First-principles data

formula; symmetry; theory; volume [Å³/atom]; experiment
Li2Mg4Hf9N14; #164; r2SCAN meta-GGA; 11.1; -
CaPtP; #109; DFT (PBEsol); 19.1; -
FeIr3; #123; r2SCAN meta-GGA; 13.7; -
TiV4B4P3; #38; r²SCAN+rVV10; 10.6; -
Pt4Ag5; #139; r2SCAN meta-GGA; 16.2; -
SrPd2Al2; #139; DFT (PBEsol); 20.0; -
SrGaC3; P6/mmm; r2SCAN meta-GGA; 15.2; -
Ti3O; #162; r2SCAN meta-GGA; 13.6; Ti3O (P-31c): volume 13.72 Å³/atom (diffraction)
SrCdBiH; R-3m; DFT (PBEsol); 25.3; -
Ca2BrF2; #129; optB86b-vdW; 20.4; -
BaBrO2(ClO2); Cm; r2SCAN meta-GGA; 17.9; -
Sr3ClF5; Amm2; r2SCAN meta-GGA; 16.2; -
TiN; P63/mmc; r2SCAN meta-GGA; 9.6; TiN (Fm-3m): volume 9.51 Å³/atom (diffraction)
Ba2Mg2WSb2O12; #149; r2SCAN meta-GGA; 15.3; -
BaSrHg4; #71; r2SCAN meta-GGA; 30.6; -
NiAs-type chromium monotelluride; -; r²SCAN+rVV10; 23.4; volume 21.31 Å³/atom (diffraction)
K3P11; R32; r²SCAN+rVV10; 29.5; K3P11 (Pbcn): volume 26.83 Å³/atom (diffraction)
KBeB3N4; #187; r2SCAN meta-GGA; 13.6; -
PaRhPb; #216; r2SCAN meta-GGA; 24.2; -
zircon-type scandium vanadate; #141; DFT (PBEsol); 11.6; volume 11.79 Å³/atom (296 K, diffraction)
Li3LaAs2; P-3m1; r²SCAN+rVV10; 19.1; -
MgNi2Si2; #139; r2SCAN meta-GGA; 13.8; -
YRh4Si2; #136; r²SCAN+rVV10; 15.2; -
KPO2F2; Pnma; r2SCAN meta-GGA; 15.4; volume 15.87 Å³/atom (diffraction)
HfAs; P63/mmc; r²SCAN+rVV10; 20.0; -
Zn2Si2O3(PO4)2; #1; r2SCAN meta-GGA; 12.8; -
NOF; P212121; r²SCAN+D4; 14.1; -
AlVO4; C2/m; r2SCAN meta-GGA; 10.6; -
ErOI; #129; optB86b-vdW; 23.0; -
Na3Sb2Br9; C2; r2SCAN meta-GGA; 34.2; -
La2CF; #166; DFT (PBEsol); 18.9; -
hexagonal lithium cadmium borate; -; HSE06 hybrid DFT; 10.9; volume 10.88 Å³/atom (diffraction)